Calculated properties

- hcp Cd: PET-OMat-S (machine-learned potential) volume 22.7 Å³ per atom; vs experiment: volume 21.59 Å³/atom (diffraction)
- Hf$_{2}$SSe$_{3}$ (P$\bar{3}$m1, trigonal), Bi incorporated on the S sublattice (BiS), on 1 of 6 sublattice sites: r2SCAN+D3(BJ) (remark: doubtful) substitution energy 3.81 eV
- Ge3H, sheet, with F for the outermost H: PBE+D3(BJ) calculated VBM–CBM gap 0.26 eV
- hexagonal LiO (P6$_{3}$/mmc, hexagonal), N incorporated on the O sublattice (NO), on 1 of 16 sublattice sites: DFT-PBE lattice parameter a 3.167 Å, unit-cell parameter c 7.714 Å, mean separation between the doped site and its nearest neighbour (NN) 1.432 Å, per-atom volume change ΔV/V$_{0}$ 0.966 %
- As$_{2}$Ge$_{2}$Te$_{5}$ (P$\bar{3}$m1, trigonal): PBEsol0 calculated largest eigenvalue gap in the neighborhood of the Fermi level 1.147 eV, calculated HOMO-LUMO gap 1.147 eV
- lautite (AsCuS), P incorporated on the S sublattice (PS), on 1 of 8 sublattice sites: DFT (LDA) density of states within about 0.4 eV of the Fermi energy 0.162 states/eV per atom
- Ru$_{2}$TaV (P4/mmm, tetragonal), (110) slab, 6.2-Å-thick slab: DFT-PBEsol work function Φ 4.77 eV
- CoNiGeSi (P21), (100) surface, 9.0 Å film: DFT-PBEsol work function Φ 4.63 eV
- pyrite-type AlHO$_{2}$: MACE-MPA-0 (machine-learned potential) volume 6.9 Å³ per atom; vs experiment: AlHO2 (Pnma): volume 7.38 Å³/atom (diffraction)
- MgTe3 (P-421m), (100) surface, 11.7 Å film: hybrid DFT (HSE06) (remark: doubtful: the cells may differ in a second way, such as a distortion that only some of them made, so their differences needn't come from the stated change) calculated VBM–CBM gap 1.32 eV
- MnPS$_{2}$Se, atomically thin sheet: DFT-PBEsol (remark: not the ground state) largest on-site spin moment 3.968 μB
- MnRb$_{2}$S$_{2}$ (Ibam, orthorhombic), neutral S vacancy (VS), supercell of 30 atoms: PBE0 (remark: not the ground state) calculated largest eigenvalue gap in the neighborhood of the Fermi level 2.266 eV, calculated HOMO-LUMO gap 2.266 eV, total magnetic moment per cell 30 μB, largest on-site spin moment 4.341 μB